First-principles data

WC gives cubic BaSrHfNbO6 (F-43m, no. 216) a density of states within about 0.2 eV of the Fermi level of 0.216 states/eV per atom.
LDA predicts that B2 VRu (Pm-3m) (+2% biaxial strain in the (001) plane) has a computed band gap of 0.00 eV. In the lab, unstrained VRu (CsCl type, Pm-3m) shows a band gap of 0 eV (a metal, no gap).
RPBE predicts that ilmenite AgBiO3 (-2.4% isotropic strain within the (0001) plane) (remark: doubtful) has a density of states within about 0.2 eV of the Fermi level of 0.193 states/eV per atom.
PBE predicts that cubic WFe2Al (Fm-3m, no. 225) (remark: not the ground state) has a density of 10.68 g/cm³, a mean distance to the nearest neighbour of 2.535 Å, a lattice constant a of 5.853 Å and a mean distance from the W site to its 8 nearest neighbours of 2.535 Å.
GLLB-SC gives spinel CdAl2O4 (remark: doubtful) a hole mass (harmonic mean over directions) of 0.897 m_e.
rigid-ion Morse (force field) gives cubic BaTiO3 (Pm-3m) (-1% biaxial strain in the (111) plane) a volume of 12.6 Å³ per atom. Measurements on unstrained BaTiO3 (Pm-3m) find a volume of 12.89 Å³/atom (diffraction).
PBE0@PBE gives orthorhombic CsPbCl3 (Pnma, no. 62) a computed smallest direct gap of 5.171 eV.
PET-OMat-S (machine-learned potential) predicts that tetragonal SrIn2Ag (P4/mmm, no. 123) (under uniaxial strain of +3% in the [100] direction) has an energy relative to the unstrained cell of 2.009 meV/atom and a uniaxial stress, positive in tension of 0.761 GPa.
PBEsol predicts that trigonal Zr4Al2CN (P-3m1, no. 164) has a lowest optical phonon at the zone centre (negative if imaginary) of 72.70 cm⁻¹.
PW91 predicts that orthorhombic MnPdCoPt5 (Pmm2, no. 25) has a computed band gap of 0.00 eV.
GFN1-xTB (tight binding) predicts that Ti (P6/mmm) (+1.6% biaxial strain in the (11-20) plane) (remark: without LO-TO splitting) has a top optical phonon of 279 cm⁻¹.
PBEsol predicts that tetragonal Sr2TiRuO6 (P4/mmm, no. 123) (under uniaxial strain of -1.5% in the [100] direction) has a density of states within about 0.2 eV of the Fermi level of 0.382 states/eV per atom.
PBE gives rhombohedral HgSnAsBi (R3m, no. 160) (pressure: 4 GPa) a volume of 32.3 Å³ per atom.
MACE-MPA-0+D3(BJ) (machine-learned potential) gives MgCd2ZnO4 (Cm) a lowest optical phonon at the zone centre (negative if imaginary) of 62.29 cm⁻¹.
PBE gives tetragonal Mg5S2SeTe2 (I-4m2, no. 119) an energy of formation of -1.13 eV per atom.
r²SCAN predicts that MgB2H8 (P42nm) (+0.5% biaxial strain in the (100) plane) has a computed smallest direct gap of 5.845 eV.
MACE-MPA-0+D3(BJ) (machine-learned potential) gives monoclinic La4Y2O9 (C2/m, no. 12) (-0.75% isotropic strain within the (100) plane) an energy relative to the unstrained cell of 0.814 meV/atom and a mean in-plane stress, positive in tension of -1.148 GPa.
PET-OMAD-S (machine-learned potential) predicts that tetragonal SrSnBi2 (I4/mmm, no. 139) has an energy of formation of -0.45 eV per atom.
PET-OMAD-S (machine-learned potential) predicts that trigonal Li13Sn5 (P-3m1, no. 164) (under uniaxial strain of -0.8% in the [1-100] direction) has an energy relative to the unstrained cell of 0.184 meV/atom and a uniaxial stress, positive in tension of -0.418 GPa.
r²SCAN gives tetragonal In2O3 (P-4m2, no. 115) a density of 6.555 g/cm³, a mean distance to the nearest neighbour of 2.192 Å, a lattice constant a of 3.674 Å, a lattice constant c of 5.210 Å and a shortest distance from In to another atom of 2.148 Å. As measured, In2O3 (bcc, Ia-3) has a density of 7.18 g/cm³.
PET-OMat-S (machine-learned potential) gives orthorhombic W3MoO12 (Cmmm, no. 65) a volume of 14.2 Å³ per atom.
r²SCAN gives monoclinic BaV2O5 (C2, no. 5) a net moment of 0.00 μB per atom.
HSE06@PBE gives a two-dimensional structure of As4P3Br3 a computed smallest direct gap of 1.582 eV.
MACE-MPA-0 (machine-learned potential) predicts that tetragonal Ba2HfZrN4 (P4mm, no. 99) (remark: without LO-TO splitting) has a top optical phonon of 683 cm⁻¹.